DFT results

Task: estimate the r2SCAN+rVV10 result for TaCCl (#59).
Answer: net magnetic moment μ 0.00 μB per atom

Task: estimate the r2SCAN+rVV10 result for GdTe$_{2}$O$_{5}$Cl (#63).
Answer: highest magnetic moment on any atom 6.91 Bohr magnetons, saturation magnetization 0.49 T and energy by which FM order is favored over the best competing order 0.0 meV per magnetic atom

As measured, Ca2Si (Pnma) has a density of 2.12 g/cm³ (X-ray density).
Task: estimate the DFT (r2SCAN) result for Ca2Si (Fm-3m).
Answer: ρ 1.96 g/cm^3 and E$_{coh}$ per atom 3.49 eV/atom

Q: What does DFT (r2SCAN) give for Mn$_{2}$GeSiTe$_{6}$ (#146)?
A: The highest magnetic moment on any atom is 4.20 Bohr magnetons, the saturation magnetization is 0.31 T, the unsigned degree of spin polarisation at E$_{F}$ is 100 % and the energy by which FM order is favored over the best competing order is 33 meV per magnetic atom.

Experiment gives CrF2 (P21/c) a formation enthalpy of -778 kJ/mol (298 K).
Q: What does r2SCAN+U give for chromium(II) fluoride (CrF$_{2}$) (#14)?
A: The ΔE$_{f}$ is -2.69 eV/atom.

Q: What does DFT-PBE give for FeNbP (#62)?
A: The net magnetic moment μ is 0.00 μB per atom.

Q: What does DFT-PBE give for Sn$_{4}$Ag$_{3}$Cs$_{7}$ (#215)?
A: The cell volume per atom is 58.5 Å^3/atom.

Task: estimate the DFT (r2SCAN) result for NiCo$_{3}$N (#221).
Answer: ΔE$_{f}$ 0.08 eV/atom

Task: estimate the r2SCAN+rVV10 result for ReK$_{3}$H$_{6}$ (#225).
Answer: ΔE$_{f}$ -0.14 eV/atom

Q: What does DFT (r2SCAN) give for YbBrF (#129)?
A: The cell volume per atom is 20.5 Å^3/atom.

Task: estimate the DFT (r2SCAN) result for CsCr2As2 (I4/mmm).
Answer: ρ 4.68 g/cm^3, energy relative to competing phases -52 meV per atom, E$_{coh}$ per atom 3.16 eV/atom and density of states at the Fermi energy 0.34 per eV per atom

Task: estimate the hybrid DFT (HSE06) result for CsSbO$_{2}$ (#15).
Answer: calculated min. direct gap 3.44 eV

Task: estimate the r2SCAN+rVV10 result for CaS·2H$_{2}$O (#99).
Answer: ρ 2.20 g/cm^3, energy relative to competing phases 57 meV per atom and E$_{coh}$ per atom 3.91 eV/atom

Task: estimate the DFT (r2SCAN) result for TcReBa$_{2}$O$_{6}$ (#123).
Answer: highest magnetic moment on any atom 1.44 Bohr magnetons and saturation magnetization 0.00 T

Task: estimate the DFT (r2SCAN) result for CuFeF6 (R-3).
Answer: net magnetic moment μ 0.38 μB per atom

Task: estimate the DFT (r2SCAN) result for CaSrSe$_{2}$ (#166).
Answer: cell volume per atom 28.4 Å^3/atom

Q: What does r2SCAN+U give for Mo$_{2}$Y$_{5}$LiO$_{12}$ (#8)?
A: The current spin polarization along the optimal direction is 0.0 %, the largest altermagnetic splitting between spin-up and spin-down bands is 0.00 eV and the mean altermagnetic spin-splitting energy ⟨ΔE⟩ is 0.000 eV.

Task: estimate the DFT (r2SCAN) result for MnWB (#189).
Answer: calculated band gap 0.00 eV

Q: What does hybrid DFT (HSE06) give for spinel Sn$_{2}$GeN$_{4}$?
A: The calculated band gap is 1.94 eV.

Task: estimate the DFT (r2SCAN) result for Ir$_{2}$MgCa$_{2}$ (#15).
Answer: cell volume per atom 21.7 Å^3/atom

Experiment gives CdSO4 (Pmn21) a formation enthalpy of -935 kJ/mol (298 K).
Task: estimate the DFT (r2SCAN) result for alpha-cadmium sulfate (#31).
Answer: ΔE$_{f}$ -1.53 eV/atom

In the lab, FeO (R-3m) shows a volume of 10.05 Å³/atom (10 K, diffraction).
Task: estimate the hybrid DFT (HSE06) result for FeO (P42/mmc).
Answer: cell volume per atom 12.1 Å^3/atom

As measured, PbNb2O6 (R3m) has a volume of 13.62 Å³/atom (diffraction).
Task: estimate the hybrid DFT (HSE06) result for rhombohedral lead metaniobate (#160).
Answer: cell volume per atom 13.9 Å^3/atom

Task: estimate the DFT (r2SCAN) result for Au$_{2}$MgGd (#225).
Answer: net magnetic moment μ 0.00 μB per atom

In the lab, YNaRb2F6 (Fm-3m) shows a volume of 17.59 Å³/atom (diffraction).
Task: estimate the r2SCAN+rVV10, at 300 K with vibrations result for YNaRb$_{2}$F$_{6}$ (#87).
Answer: V(300 K) from r2SCAN with phonon contributions 17.32 Å^3/atom

Task: estimate the r2SCAN+U result for Ti$_{2}$CsF$_{7}$ (#123).
Answer: net magnetic moment μ 0.00 μB per atom

Task: estimate the DFT (r2SCAN) result for inverse spinel magnesium indium sulfide (#74) (gap: G0W0, wavelength: 450, thickness: 500).
Answer: calculated Kane energy at the minimum direct band gap 1.98 eV

Q: What does DFT (r2SCAN) give for InAu$_{2}$Pa$_{2}$ (#127)?
A: The modulus of rigidity is 27 GPa and the modulus of elasticity is 74 GPa.

Q: What does DFT-PBE give for Cs2Pt (Pnma)?
A: The ρ is 6.07 g/cm^3 and the E$_{coh}$ per atom is 2.36 eV/atom.

Measurements on KFeO2 (Pbca) find a volume of 15.55 Å³/atom (diffraction).
Q: What does r2SCAN+U give for potassium ferrite (KFeO$_{2}$) (#21)?
A: The cell volume per atom is 17.2 Å^3/atom.

Q: What does DFT (r2SCAN) give for Al$_{5}$Cu$_{2}$Mn$_{9}$ (#139)?
A: The ρ is 5.69 g/cm^3, the E$_{coh}$ per atom is 3.65 eV/atom and the density of states at the Fermi energy is 0.53 per eV per atom.

Q: What does r2SCAN+D4 give for SbCl$_{3}$·H$_{2}$O (#11)?
A: The cell volume per atom is 19.9 Å^3/atom.